Comparing methods with experiment: Debye temperature

### tetragonal BiOI
| source | value | notes |
|---|---|---|
| r2SCAN+rVV10 | 191 K | calculated |
| measured | 146 K | matlockite (PbFCl type), single crystal |

### SnS (Pnma)
| source | value | notes |
|---|---|---|
| PET-MAD-S 1.6 (machine-learned potential) | 202.6 K | calculated |
| DFT (LDA) | 255.6 K | calculated |
| DFT (PBEsol) | 247.6 K | calculated |
| measured | 300 K | orthorhombic layer, calorimetric, three-dimensional Debye fit over narrow temperature range |
| measured | 270 K | orthorhombic, 80 K |
| measured | 190 K | effective lattice temperature seen by Sn, high-temperature region, 119Sn Mössbauer recoil-free fraction |
| measured | 198 K | from elastic constants, ultrasonic pulse echo |

### rock-salt NbC (Fm-3m)
| source | value | notes |
|---|---|---|
| DFT (r2SCAN) | 768.1 K | calculated |
| DFT (PBE) | 755.1 K | calculated |
| HSE06+D3 | 830 K | calculated |
| DFT (PBEsol) | 772.3 K | calculated |
| DFT (LDA) | 785.3 K | calculated |
| measured | 761 K | calorimetric, per gram-atom of alloy, low-temperature heat capacity |
| measured | 740 K | NaCl type, from elastic constants |

### Ba2YCu4O8 (Cmmm)
| source | value | notes |
|---|---|---|
| DFT (r2SCAN) | 401 K | calculated |
| measured | 350 K | calorimetric, low-temperature specific heat |
| measured | 550 K | 298 K, calorimetric, effective value from heat capacity at room temperature |
| measured | 467 K | Y124, calorimetric, effective value at 100 K, anharmonicity neglected, specific heat |